DFT results

When Hf2TiMoN2(0 1 0) surface [Amm2] (14.9-Å-thick slab) is calculated with optB88-vdW, the vacuum work function is 3.9 eV. We ran PET-OMat-S (machine-learned potential) on Hf2Nb3TiC6 [C2/m] and found that its bulk modulus K is 257 GPa. We ran DD-RSH-CAM on an Al_Ga center in β-GaS (sublattice concentration 1/16) and found that its calculated maximum bandgap in the neighbourhood of the Fermi energy is 2.672 eV and its calculated gap between the highest occupied and lowest unoccupied levels is 2.672 eV. When undoped GaS (beta polytype, hexagonal, P63/mmc) is measured, the band gap is 2.59 eV (77 K). When a Ca_Bi^× center in CaPt7Bi2P2 [I4/mmm] (24-site supercell, all Δμ = 0 relative to the elemental phases) is calculated with DFT-r2SCAN (remark: doubtful), the energy of formation is -1.8 eV.